DFT results

With hybrid DFT (HSE06), we obtain for Y2Pd4CuGa3 [C222] a DOS within ~0.4 eV of EF of 0.400 states/eV per atom. With hybrid DFT (HSE06), we obtain for a neutral nitrogen vacancy (site 5 of 8) in Ga2AlB5N8 [Pm] (vs. pure elements, 32 atoms/cell) (remark: doubtful: it includes the strain energy of another functional's geometry) a defect formation energy of 6.67 eV. Calculations on a sheet of InGaSeTe [P3m1] (3 layers) with r2SCAN+D3(BJ) (remark: doubtful) yield an electron affinity of 5.14 eV. With hybrid DFT (HSE06), we obtain for Ca3HfPd4 [P4/mmm] (remark: doubtful) a DOS within ~0.4 eV of EF of 0.413 states/eV per atom. With hybrid DFT (HSE06), we obtain for the Ru3CuAl6 (010) surface [Amm2] (film 4.3 angstroms in thickness) (remark: doubtful: it includes the strain energy of another functional's geometry) a surface energy γ of 1.87 J m-2. In experiments on Mg2GeO4 (Fd-3m), the volume is 10.01 Å³/atom (diffraction). Calculations on Mg2GeO4 [Cmc21] with DFT-PBEsol yield a cell volume per atom of 9.4 Å³/atom. With SevenNet-0 (machine-learned potential), we obtain for MgInAl [P4/nmm] (remark: doubtful: it relaxed to a cell whose proportions differ from the given one's by over 8%; without LO-TO splitting) a top zone-centre optical mode of 227 1/cm. With HISS, we obtain for a 2D sheet of V2MoSe6 [C2/m] (2-layer stack) a computed electronic band gap of 0.00 eV. Calculations on a nickel atom occupying a zinc lattice site in CaZnSi [P63/mmc] (site fraction 1/8) with hybrid DFT (HSE06) yield a DOS within ~0.4 eV of EF of 0.205 states/eV per atom. Calculations on a boron atom occupying a tellurium lattice site in Zr5Te4 [I4/m] (site fraction 1/12) with hybrid DFT (HSE06) yield a DOS within ~0.4 eV of EF of 0.548 states/eV per atom. With hybrid DFT (HSE06), we obtain for the Cd3Se2Te (010) surface [Cc] (film 11.4 angstroms in thickness) a computed min. direct gap of 1.931 eV. With optB88-vdW, we obtain for the (11-20) surface of TaTi2C3 [P-3m1] (9.2 Å film) (remark: doubtful: it includes the strain energy of another functional's geometry) a surface energy γ of 3.94 J m-2.